Comparing methods with experiment: volume

LaI2 (I4/mmm). Calculations give 34.43 Å³/atom with vdW-DF-cx, 34.73 Å³/atom with PBE+D3(BJ), 36.26 Å³/atom with r²SCAN+D3(BJ), 35.61 Å³/atom with rev-vdW-DF2, 38.27 Å³/atom with r2SCAN, 35.84 Å³/atom with PBE+D3, 35.2 Å³/atom with vdW-DF3-opt2 and 41.5 Å³/atom with PBE. Measurements give 35.81 Å³/atom (diffraction).

InI2 (Pnna). Calculations give 41.99 Å³/atom with HSEsol, 46.98 Å³/atom with HSE06, 41.13 Å³/atom with PBEsol, 42.21 Å³/atom with r²SCAN+rVV10, 44.84 Å³/atom with r²SCANh, 44.83 Å³/atom with r2SCAN, 40.8 Å³/atom with PET-OMAD-S (machine-learned potential) and 40.52 Å³/atom with HSE06+D3. Experiment gives 42.98 Å³/atom (diffraction).

C12H8O4S4 (C2221). Calculations give 10.86 Å³/atom with r²SCAN+D3(BJ)-ATM, 10.6 Å³/atom with SevenNet-l3i5+D3(BJ) (machine-learned potential), 10.73 Å³/atom with r²SCAN+D3(BJ) and 10.78 Å³/atom with rVV10. Experiment gives 11.22 Å³/atom (293 K, diffraction).

C4H8N10O6 (P-1). Calculations give 9.48 Å³/atom with r²SCAN+rVV10. In the lab it is 9.88 Å³/atom (150 K, diffraction).

SbBr3 (P212121). Calculations give 33.48 Å³/atom with r²SCAN+rVV10 and 34.25 Å³/atom with r²SCAN+D3. Measurements give 34.39 Å³/atom (diffraction).

C9H9NO2S (P-1). Calculations give 9.81 Å³/atom with r²SCAN+rVV10. Experiment gives 10.60 Å³/atom (296 K, diffraction).

C12H14N4NiO6 (P-1). Calculations give 9.09 Å³/atom with r²SCAN+rVV10. Experiment gives 9.86 Å³/atom (298 K, diffraction).

LaErS3 (Pnma). Calculations give 23.64 Å³/atom with r2SCAN. Measurements give 23.38 Å³/atom (193 K, diffraction).